Co1 Pd1 Pt1 (#156); PET-OMat-S (machine-learned potential); bulk modulus B: 187 GPa
As$_{2}$Te$_{3}$ (arsenic telluride), 2D slab; DFT (r2SCAN); direction-averaged hole mass m$_{h}$ (harmonic mean): 0.244 m_0
CdSnP2 (P3m1), +1% uniaxial strain along [11-20]; DFT (PBEsol); mean ε$_{trans}$: -0.365 %
Ba3SrNb2O9 (P63/mmc), -1.5% uniaxial strain along [1-100]; DFT (PBEsol); direction-averaged hole mass m$_{h}$ (harmonic mean): 2.381 m_0; energy relative to the unstrained structure: 1.551 meV atom⁻¹; uniaxial stress (+ tensile, − compressive): -1.901 GPa
Cd1 Hg1 Se2 (#115), 4 GPa; B3LYP; theoretical min. direct gap: 1.155 eV
calcite-type vanadium borate, (0001)-plane biaxial strain: +2.4%; PET-OMat-S (machine-learned potential); volume per atom: 9.6 Å³ per atom; vs experimental value: unstrained VBO3 (R-3c): volume = 8.64 Å³/atom (diffraction)
AgInAsCl (I212121), +2% biaxial strain in the (001) plane, other dimensions held; r2SCAN+D3(BJ); theoretical bandgap energy: 0.51 eV
Zn2SiO4 (I-42m); PET-OMat-S (machine-learned potential); lowest zone-center optical phonon frequency (negative if imaginary): 135.7 cm-1
Cd5 S1 Se4 (#160); DFT (LDA); volume per atom: 26.9 Å³ per atom
tetragonal GeS2 (I-42d); DFT (PBE); volume per atom: 25.6 Å³ per atom; vs experimental value: volume = 22.88 Å³/atom (diffraction)
Ag1 Cu1 In2 Na12 O8 (#38); DFT (r2SCAN); E$_{form}$: -1.16 eV per atom
Ba3 Nb2 O9 Sn1 (#123); MACE-MPA-0 (machine-learned potential); bulk modulus B: 130 GPa
Nb1 W1 (#166); PET-OMat-S (machine-learned potential); configurational energy (Cmmm ordering taken as zero): 3.189 meV atom⁻¹
Al2 Ge1 Si1 Y2 (#38), 8 GPa; DFT (PBEsol); a: 5.553 Å; cell length b: 3.916 Å; unit-cell edge length c: 9.987 Å; crystallographic density D$_{x}$: 5.085 g/cm^3; average nearest-neighbor distance ⟨d$_{NN}$⟩: 2.673 Å; shortest Ge–neighbor distance in the first coordination shell: 2.630 Å
Ga6 Gd1 Na1 (#123), (110)-plane biaxial strain: -1.5%; DFT (PBE); volume per atom: 19.4 Å³ per atom
PdCd3 (Pm-3m); LAK; theoretical bandgap energy: 0.00 eV
SiC (silicon carbide) (#5); GFN1-xTB (tight binding); theoretical bandgap energy: 0.00 eV; vs experimental value: SiC (8-layer polytype, P63mc): band gap = 2.8 eV (optical)
Na3SbS4 (I-43m), -2% uniaxial strain along [111]; WC; theoretical bandgap energy: 1.81 eV
Zn4S3Se (P3m1); DFT (PBEsol); single-crystal elastic constant C33: 143.0 GPa; single-crystal elastic constant C44: 26.95 GPa; ν (Hill average): 0.310; aggregate compressional wave velocity V$_{P}$: 5.093 km/s; polycrystalline transverse sound velocity: 2.671 km/s; Debye temperature from elastic wave velocities: 327.8 K
Ge6 Si5 Sn1 (#5); LAK; theoretical bandgap energy: 1.03 eV
C6 Ta5 (#193); DFT (PBE) (remark: doubtful: it includes the strain energy of another functional's geometry); E$_{form}$: -0.21 eV per atom
Cd1 Mg1 Te2 (#156), +4.5% [1$\bar{1}$00]/[0001] shear strain; HSE06@PBE; theoretical min. direct gap: 1.909 eV
Al2 As1 Sb1 (#160), (10$\bar{1}$0)-plane biaxial strain: +0.8%; PBE0@PBE; theoretical bandgap energy: 1.61 eV
cubic VFeSb, in the NbFeSb lattice; PET-OMat-S (machine-learned potential); bulk modulus B: 100 GPa